DFT results

According to TM, A-type Y2O3 (uniaxial strain ε = -2.4% along [1-100]) has a m_e* of 0.80 mₑ.

At the r²SCAN level, Hg2 S1 Te3 Zn2 (P3m1, #156) shows a Hill-averaged shear modulus G_H of 16.92 GPa, an aggregate Young's modulus Y (VRH) of 45.40 GPa, a C11 of 70.59 GPa, a C12 of 37.39 GPa, a C13 of 30.05 GPa and a C33 of 94.90 GPa.

According to EAM (force field), Mg5 Zr4 (I4/mmm, #139) has a volume of 21.9 Å^3/atom.

At the HSE06+BSE level, CH3SiNO (Pnma, #62) (in the unit cell of CH3GeNO) shows a binding energy E_b of the lowest-energy direct exciton of 2.798 eV, a photon energy of the first optically allowed exciton resonance of 6.161 eV and a refractive index n at 589 nm with electron-hole interaction of 1.689.

At the r²SCAN level, Ni6 Pd5 Pt1 (Pmm2, #25) shows a density of electronic states g(E) within roughly 0.4 eV on either side of the Fermi level of 1.165 states/eV per atom, a spin polarization P close to the Fermi level of -68.64 % and a maximum spin magnetic moment on a single atom of 0.974 μB.

At the AM05 level, Au1 Pd3 Ti4 (Pm, #6) shows a density of electronic states g(E) within roughly 0.2 eV on either side of the Fermi level of 1.331 states/eV per atom, a spin polarization P close to the Fermi level of 19.42 % and a maximum spin magnetic moment on a single atom of 0.381 μB.

According to HSE, ilmenite ZnSnO3 (shear strain of +2.25% between the [11-20] and [0001] directions) has a calculated energy gap of 3.29 eV. As measured, unstrained ZnSnO3 (R-3) has an optical gap of 3.7 eV (at an unstated temperature, by optical absorption).

At the GGA-PBEsol level, CsLiInBi (R3m) shows a Hill-averaged shear modulus G_H of 10.32 GPa, an aggregate Young's modulus Y (VRH) of 25.84 GPa, a C11 of 33.59 GPa, a C12 of 11.48 GPa and a C13 of 9.88 GPa.

At the r2SCAN+rVV10 level, Hf2Zr2SSe7 (P3m1) (+3% biaxial strain in the (0001) plane, other dimensions held) shows an average nearest-neighbour interatomic distance of 2.684 Å, a shortest Hf–neighbor distance in the first coordination shell of 2.582 Å and a maximum distance from Hf to its first-shell neighbors of 2.707 Å.

At the HSE level, MgWMn2B4 (Pmmm) shows a Debye temperature from elastic constants of 672.5 K.

At the r²SCAN level, Ir1 Rh1 Sr2 Zn4 (Amm2, #38) shows a volume of 21.3 Å^3/atom.

At the GGA-PBEsol level, Ca2 Mg1 O6 Rh1 (R-3, #148) (biaxial ε_∥ = -1.2%, (0001) plane) (remark: not the ground state; doubtful) shows an E_strained − E_unstrained of 2.034 meV/atom and a mean in-plane normal stress in the tension-positive convention of -4.100 GPa.